{"formula": "Al3Ga2InS3Se3", "sg": "P31m", "xc": "rVV10", "volume [Å³ per atom]": 24.7}
{"formula": "AsSe2Y3", "sg": "C2/m", "xc": "DFT-r2SCAN", "volume [Å³ per atom]": 24.2}
{"formula": "In5NP4", "sg": "I-4", "xc": "GFN1-xTB (tight binding)", "volume [Å³ per atom]": 24.5}
{"formula": "Ge3S2Se", "sg": "C2/c", "xc": "DFT-r2SCAN", "volume [Å³ per atom]": 20.7}
{"formula": "AlAsIn3N2P", "sg": "P1", "xc": "DFT-r2SCAN", "volume [Å³ per atom]": 19.0}
{"formula": "CGe2PbSi2", "sg": "Imm2", "xc": "DFT-HSE06", "volume [Å³ per atom]": 21.8}
{"formula": "NZr2", "sg": "P4_2/mnm", "xc": "r2SCAN+SOC", "volume [Å³ per atom]": 16.1}
{"formula": "OSc3Sn", "sg": "Pm-3m", "xc": "DFT-PBEsol", "volume [Å³ per atom]": 17.0}
{"formula": "AgCu4Pt4Ti", "sg": "Pmmm", "case": "-4.5% biaxial strain in the (100) plane", "xc": "DFT-HSE06", "volume [Å³ per atom]": 13.8}
{"formula": "AuCNb2", "sg": "R-3m", "case": "+1% biaxial strain in the (10-10) plane", "xc": "DFT-PBEsol", "volume [Å³ per atom]": 14.8}
{"formula": "GeSiC", "sg": "Imm2", "case": "-3% uniaxial strain along [100]", "xc": "HSE12", "volume [Å³ per atom]": 13.8}
{"formula": "AlMg2Si", "sg": "Amm2", "xc": "PET-OMat-S (machine-learned potential)", "volume [Å³ per atom]": 20.1}
{"formula": "Cd2S3SeZn2", "sg": "C2", "xc": "DFT (LDA)", "volume [Å³ per atom]": 22.1}
{"formula": "GeSi5", "sg": "I-4m2", "xc": "GFN1-xTB (tight binding)", "volume [Å³ per atom]": 22.3}
{"formula": "NbW3TiC5", "sg": "P3m1", "xc": "PET-OMat-S (machine-learned potential)", "volume [Å³ per atom]": 10.8}
{"formula": "CuC2NH2Br", "sg": "P-1", "case": "+1.2% biaxial strain in the (010) plane", "xc": "r2SCAN+D3(BJ)", "volume [Å³ per atom]": 13.4, "expt.": "unstrained CuC2NH2Br (P-1): volume 13.89 Å³/atom (120 K, diffraction)"}
{"formula": "Rh3NiGa2", "sg": "Cmmm", "xc": "DFT-r2SCAN", "volume [Å³ per atom]": 13.2}
{"formula": "C4TiW3", "sg": "Amm2", "xc": "PET-MAD-S 1.6 (machine-learned potential)", "volume [Å³ per atom]": 10.5}
{"formula": "Ag5Pt", "sg": "P-6m2", "xc": "DFT-PBEsol", "volume [Å³ per atom]": 16.3}
{"formula": "AgCu2Ni", "sg": "P2/m", "xc": "DFT-PBEsol", "volume [Å³ per atom]": 12.5}
{"formula": "delafossite AgLuO2", "xc": "DFT-HSE06", "volume [Å³ per atom]": 15.8}
{"formula": "Cl4Cs2O2Os", "sg": "C2/m", "xc": "r2SCANh", "volume [Å³ per atom]": 27.2}
{"formula": "PdPtSi", "sg": "F-43m", "xc": "DFT-r2SCAN", "volume [Å³ per atom]": 15.4}
{"formula": "Al2CuRu", "sg": "Cmme", "xc": "MS0", "volume [Å³ per atom]": 13.1}